How well do first-principles methods describe SrFeO2 (P4/mmm)?

Lattice constant a
- expt.: 3.991 Å (295 K, synchrotron powder X-ray diffraction)
- expt.: 3.991 Å (diffraction)
- calculated, PBEsol: 3.842 Å

Lattice constant c
- expt.: 3.475 Å (295 K, synchrotron powder X-ray diffraction)
- expt.: 3.475 Å (diffraction)
- calculated, PBEsol: 3.475 Å

Volume
- expt.: 13.84 Å³/atom (diffraction)
- calculated, r2SCAN+rVV10: 13.45 Å³/atom
- calculated, WC: 12.98 Å³/atom
- calculated, PET-OMat-S (machine-learned potential): 14.33 Å³/atom
- calculated, SevenNet-l3i5 (machine-learned potential): 14.43 Å³/atom
- calculated, r2SCAN: 13.65 Å³/atom
- calculated, LDA: 12.19 Å³/atom
- calculated, CHGNet 0.3.0 (machine-learned potential): 14.41 Å³/atom
- calculated, PBEsol: 12.88 Å³/atom
- calculated, PW91: 14 Å³/atom